Measurements on MnTe (NiAs type, P63/mmc) find an ordered moment of 5 μB (for Mn). Calculations on manganese telluride in Cmc2₁ with PBEsol yield a maximum local spin moment of 4.124 μB.
With LDA, we obtain for CoTi in P4/mmm (in the CoMn lattice) a maximum local spin moment of 0.105 μB.
Calculations on gadolinium vanadate in P4/nbm (under uniaxial strain of -2% in the [110] direction) with HSE06 yield a maximum local spin moment of 6.955 μB, a ΔE vs. the undeformed cell of 2.265 meV/atom and a tension-positive uniaxial stress of -3.020 GPa.
With HSE06, we obtain for CrF₆GeIn in P3 (under uniaxial strain of -1.5% in the [112̄0] direction) a maximum local spin moment of 2.576 μB.
Calculations on chromium dioxide in Fm3̄m (in the WO₂ lattice) with r2SCAN+SOC yield a maximum local spin moment of 2.567 μB and a maximum absolute local orbital moment of 0.026 μB.
With HSE06, we obtain for Ba₂MnO₆Ti in Fm3̄m (remark: not the ground state) a maximum local spin moment of 2.759 μB.
Calculations on CuIO₆Sr in P312 (under uniaxial strain of -0.75% in the [11̄00] direction) with AM05 yield a maximum local spin moment of 0.830 μB, a ΔE vs. the undeformed cell of -21.65 meV/atom and a tension-positive uniaxial stress of -0.637 GPa.
With r2SCAN, we obtain for Rb2MoCl4Br2 in I4/mmm a maximum local spin moment of 1.503 μB.
With HSE06, we obtain for CoCu₂Se₂SiTe₂ in C2 (remark: not the ground state) a maximum local spin moment of 2.534 μB.
With r2SCAN, we obtain for GdGaO3 in R-3c (on the lattice of GdAlO3) a maximum local spin moment of 6.907 μB.
Calculations on stannite-type CuInMn₂Se₄ in I4̄2m ((001) biaxial strain, ε = -1.5%) with AM05 yield a maximum local spin moment of 4.120 μB.
Calculations on BrDyS in Pmmn with r2SCAN-L yield a maximum local spin moment of 4.710 μB.
Calculations on CsGd₃Na₂S₆ in C2/m with AM05+U yield a maximum local spin moment of 6.880 μB.
With r2SCAN, we obtain for Cr₂F₆Sr in P3̄1m a maximum local spin moment of 3.451 μB.
Calculations on Cd₂ClI₅Mn in Cm (under uniaxial strain of +1.5% in the [100] direction) with LDA+U yield a maximum local spin moment of 4.551 μB.
Calculations on CdCr₄MnSe₈ in F4̄3m (in the MgMnCr₄Se₈ lattice) with mBEEF yield a maximum local spin moment of 4.386 μB.
Calculations on LiLu₂O₆Ru in P2₁/c (under uniaxial strain of -2.4% in the [010] direction) with PBEsol yield a maximum local spin moment of 1.621 μB, a ΔE vs. the undeformed cell of 3.299 meV/atom and a tension-positive uniaxial stress of -4.077 GPa.
Calculations on FrOsF6 in R-3m (+2% biaxial strain in the (10-10) plane) with LDA yield a maximum local spin moment of 2.119 μB.
Experiment gives unstrained CrSiTe3 (rhombohedral van der Waals layered, R-3) an ordered moment of 2.8 μB (single crystal, for Cr, 2 K, isothermal magnetization). With r2SCAN+D3(BJ), we obtain for chromium silicon telluride in R3̄ (under uniaxial strain of +0.8% in the [11̄00] direction) a maximum local spin moment of 3.320 μB, a ΔE vs. the undeformed cell of 0.502 meV/atom and a tension-positive uniaxial stress of 0.726 GPa.
Calculations on Br₂CoF₂Ni in Pm with BEEF-vdW yield a maximum local spin moment of 2.598 μB and an energy relative to the composition-weighted average of CoFBr and NiFBr in their P21/m forms of 3.801 meV/atom.
Calculations on GaNaO₄V in I4̄ with OFR2 yield a maximum local spin moment of 0.908 μB.
Calculations on Be₃Mn₃Se₄Te₂ in P3m1 with HLE17 (remark: not the ground state) yield a maximum local spin moment of 4.519 μB.
With HSE06, we obtain for Br₆Li₂Ru in R3̄ a maximum local spin moment of 1.617 μB.
When unstrained CuV2O6 (triclinic, P-1) is measured, the ordered moment is 0.7 μB (for Cu, 0 K, powder neutron diffraction with NMR extrapolation). With r2SCAN, we obtain for copper metavanadate in P1̄ (under uniaxial strain of -1% in the [001] direction) a maximum local spin moment of 0.661 μB, a ΔE vs. the undeformed cell of 0.253 meV/atom and a tension-positive uniaxial stress of -0.683 GPa.
Calculations on TiCrSn2O8 in Immm with r2SCAN yield a maximum local spin moment of 1.846 μB.
With PBE0, we obtain for cubic MnZrF6 in Fm-3m (-0.5% biaxial strain in the (001) plane) a maximum local spin moment of 4.473 μB, a ΔE vs. the undeformed cell of 0.520 meV/atom and a mean in-plane stress (negative in compression) of -0.959 GPa.
Calculations on O₁₂V₆W in R3̄ with HSE06 yield a maximum local spin moment of 1.656 μB.
Calculations on CuMn₂MoO₆ in R3 with HSE06 (remark: doubtful) yield a maximum local spin moment of 4.354 μB.
With PBEsol, we obtain for MgMn₃SSeTe₂ in Pm (in the MgCd₃SeSTe₂ lattice) a maximum local spin moment of 4.415 μB.
With PBEsol+U, we obtain for MgO₂V in C2/m (under uniaxial strain of +1% in the [100] direction) a maximum local spin moment of 2.617 μB.
Calculations on CuCl3 in C2/m with optB88-vdW yield a maximum local spin moment of 0.663 μB.
Calculations on Lu₃MoO₆ in R3̄ with HSE06 yield a maximum local spin moment of 2.503 μB.